Simulation summary

[MS-PBEl] D019 WCo3, ε_biax = -2.4% in the (0001) plane: net spin moment = 0.3 Bohr magnetons per atom
[r²SCAN] Pb3NiN2O (space group P4/mmm): net spin moment = 0.2 Bohr magnetons per atom
[PBEsol] LaScPtFeZn4 (space group Amm2): net spin moment = 0.2 Bohr magnetons per atom
[PBEsol] Fe2NiAlC (space group P4/mmm): net spin moment = 0.4 Bohr magnetons per atom
[HSE06] Ba2FeMoO6 (space group P4/mmm) (remark: doubtful): net spin moment = 0.4 Bohr magnetons per atom [experimental value: Ba2FeMoO6 (Fm-3m): saturation moment per atom 0.37 μB (polycrystal, 8 K, SQUID magnetometry)]
[LDA] Mn3FeAl4 (space group P4/mmm): net spin moment = 0.7 Bohr magnetons per atom
[LDA] MgFeIr (space group Imma), ↑↓↑↓ spin order: net spin moment = 0.0 Bohr magnetons per atom
[PBEsol+SOC] MnCo2Pd (space group P3m1): net spin moment = 1.8 Bohr magnetons per atom
[PBEsol] PbPr2Sc2O7 (space group I4/mmm): net spin moment = 0.3 Bohr magnetons per atom
[HSE06] FeCo2PtN (space group P4/mmm), at 3 GPa: net spin moment = 1.4 Bohr magnetons per atom
[PBEsol+SOC] Ti4MoCu3 (space group P4/mmm): net spin moment = 0.2 Bohr magnetons per atom
[mBEEF] RuFe2ZnC (space group P4/mmm), +2.4% [001] uniaxial strain: net spin moment = 0.8 Bohr magnetons per atom
[optB88-vdW] La3Mn2N3P2 (space group I4/mmm): net spin moment = 0.3 Bohr magnetons per atom
[LDA] Mn2Co3NiAu2N (space group Fmm2), -2.25% biaxial strain in the (001) plane: net spin moment = 1.1 Bohr magnetons per atom
[LDA] Fe4B3 (space group C2/c), sheared by +3% between the [001] and [010] axes: net spin moment = 0.9 Bohr magnetons per atom
[PBEsol] MnPd4Ag (space group P-1): net spin moment = 0.0 Bohr magnetons per atom
[MS-B86bl] CoPtNi2Cu4 (space group I4mm): net spin moment = 0.4 Bohr magnetons per atom
[rVV10] NpNi2Ge2 (space group I4/mmm) (remark: not the ground state): net spin moment = 0.8 Bohr magnetons per atom
[GAM] Fe5Pt6Pd (space group Cmmm), ferromagnetic configuration: net spin moment = 1.5 Bohr magnetons per atom
[WC] L12 Mn3Ge (space group Pm-3m), +0.8% biaxial strain in the (111) plane: net spin moment = 1.8 Bohr magnetons per atom [experimental value: unstrained Mn3Ge (D0_22, I4/mmm): saturation moment per atom 0.23 μB (298 K, composition Mn3.4Ge)]
[r²SCAN] KNdO2 (space group R-3m), ε_biax = +1% in the (10-10) plane: net spin moment = 0.8 Bohr magnetons per atom
[PBEsol] C4H14Br2CoN2O6 (space group P21/c): net spin moment = 0.1 Bohr magnetons per atom
[mBEEF] PuAl3 (space group Pm-3m): net spin moment = 0.0 Bohr magnetons per atom
[mBEEF] HfFeCd4 (space group F-43m) (remark: not the ground state): net spin moment = 0.3 Bohr magnetons per atom